Simulation summary

When the (0001) surface plane of hcp zinc metal in P6₃/mmc (7.2-Å-thick slab) is calculated with DFT-PBEsol, the density of states within about 0.2 eV of the Fermi level is 0.221 states/eV per atom.
We ran DFT-PBEsol on InScYN₃ in I4mm and found that its elastic constant C13 is 122.4 GPa, its elastic constant C33 is 271.0 GPa, its elastic constant C44 is 114.6 GPa, its Poisson's ratio (Hill average) is 0.245, its longitudinal speed of sound in a polycrystal is 7.160 km/s and its transverse speed of sound in a polycrystal is 4.161 km/s.
We ran PBE+D3 on an atomically thin sheet of SnPbI₆ in R3 (2 ML) and found that its cleavage energy is 0.20 J/m².
We ran DFT (LDA) on Al₄Ga₂InPAs₆ in Cm (remark: doubtful: it includes the strain energy of another functional's geometry) and found that its formation energy is -0.37 eV per atom.
We ran HSE06@PBE on a sheet of 3R-MoSSe in R3m (3 layers) and found that its calculated band gap is 0.85 eV. When MoSSe (P3m1) is measured, the optical gap is 1.68 eV (film, 1 layer, photoluminescence).
We ran DFT-PBE on Al₂Ga₂NAsP₂ in Pm (remark: doubtful) and found that its density of states within about 0.4 eV of the Fermi level is 0.086 states/eV per atom.
When the Vac(Sn)⁰ defect in SnSi₂O₆ in C2/c (supercell of 36 atoms) is calculated with DFT-PBE, the net spin moment of the cell is 4 μB and the largest spin moment on one atom is 0.581 μB.
When Y2ScAlN4 in R3m is calculated with PET-OMAD-S (machine-learned potential), the shear modulus (Hill average) is 114.7 GPa, the Young's modulus (Hill average) is 285.4 GPa, the elastic constant C11 is 340.9 GPa, the elastic constant C12 is 124.5 GPa, the elastic constant C13 is 87.37 GPa and the elastic constant C33 is 391.2 GPa.
We ran SevenNet-0 (machine-learned potential) on Zr₂CaBaO₆ in P4/mmm and found that its volume is 14.9 Å³ per atom.
When the As(O) defect (site 5 of 7) in orthorhombic lanthanum dititanate in Cmc2₁ (7.14% As-doped) is calculated with optB86b-vdW (remark: doubtful: the moment doesn't fit the electron count, so bands are partly filled on this k-mesh), the calculated widest gap near the Fermi level is 0.337 eV and the calculated gap between filled and empty levels is 0.000 eV. Experiment gives undoped La2Ti2O7 (monoclinic perovskite, P21) a band gap of 3.8 eV.
We ran HSE06@PBE on the (001) surface plane of GeSiO₄ in C2 (12.7-Å-thick slab) and found that its calculated smallest direct gap is 5.062 eV.
When the (112̄0) surface plane of PbMgSSe in R3m (8.1-Å-thick slab) is calculated with HSE06@PBE, the calculated smallest direct gap is 2.708 eV.
When an atomically thin sheet of ZrSe₂ (zirconium(IV) selenide) is calculated with DFT-PBE, the electron affinity is 5.12 eV.
When the (010) surface plane of TiZrSi₂ in Pmn2₁ (13.5-Å-thick slab) is calculated with DFT-PBEsol (remark: doubtful: it includes the strain energy of another functional's geometry), the surface energy is 2.63 J/m².
We ran DFT-PBEsol on the (001) surface of TiAl2 in I41/amd (12.1 Å film) and found that its surface energy is 1.76 J/m².
When P substituting for C in NbVCO in R3m (14.3% P) is calculated with DFT-PBEsol, the density of states within about 0.4 eV of the Fermi level is 0.496 states/eV per atom.
When Fe3Al in Fm-3m is calculated with DFT (LDA) (remark: doubtful: the average over energy may be far from the value at the Fermi level itself, and can even change the other way), the density of states within about 0.4 eV of the Fermi level is 1.177 states/eV per atom and the spin polarisation near the Fermi level is -3.48 %.
We ran vdW-DF-C09 on NbScS₂Se₂ in C2/m (remark: doubtful: it includes the strain energy of another functional's geometry) and found that its formation energy is -1.35 eV per atom.
We ran DFT-PBE on gamma-CuTi and found that its density of states within about 0.4 eV of the Fermi level is 0.621 states/eV per atom.
When the (11-20) surface of In2AlP2As in P3m1 (8.3 Å film) is calculated with PET-MAD-S 1.6 (machine-learned potential), the surface energy is 0.66 J/m².
We ran DFT (LDA) on the (001) surface of MgGeO3 in C2/m (18.7 Å film) (remark: doubtful: it includes the strain energy of another functional's geometry) and found that its surface energy is 0.93 J/m².
When an atomically thin sheet of MoWSe₄ in Pmma (1-layer-thick film) is calculated with DFT-r2SCAN, the electron affinity is 3.73 eV.
We ran PET-OMAD-S (machine-learned potential) on the (010) surface plane of Zn₂Na₂S₃ in P2₁/c (7.1-Å-thick slab) and found that its surface energy is 0.36 J/m².
We ran DFT-PBEsol on the (110) surface plane of Cs₂GeF₆ (caesium hexafluorogermanate) in Fm3̄m (6.5-Å-thick slab) and found that its ionization energy is 8.03 eV.